Calculated properties

We ran M05 on InAlPAs in Pmm2 (+0.75% uniaxial strain along [001]) and found that its computed smallest direct gap is 2.432 eV.

When SrMgSe$_{2}$ in R$\bar{3}$m is calculated with SCAN, the computed smallest direct gap is 3.016 eV.

When B1 aluminum nitride is calculated with GW (G0W0 from LDA), the computed smallest direct gap is 7.433 eV. In experiments on AlN (F-43m), the smallest direct gap is 5.93 eV (film, spectroscopic ellipsometry).

We ran HSE06 on Cd$_{4}$SnSiO$_{8}$ in I$\bar{4}$ and found that its computed smallest direct gap is 2.621 eV.

We ran MS1 on LaHBrI in R3m and found that its computed smallest direct gap is 3.878 eV.

We ran M08-HX on InAl$_{4}$P$_{4}$Sb in R3m (+1.5% uniaxial strain along [11-20]) and found that its computed smallest direct gap is 3.629 eV.

We ran r2SCAN0 on Cu$_{2}$InGaS$_{4}$ in I$\bar{4}$ and found that its computed smallest direct gap is 4.111 eV.

We ran mBJ on GeSiCSn in Cc (at 10 GPa) and found that its computed smallest direct gap is 0.401 eV.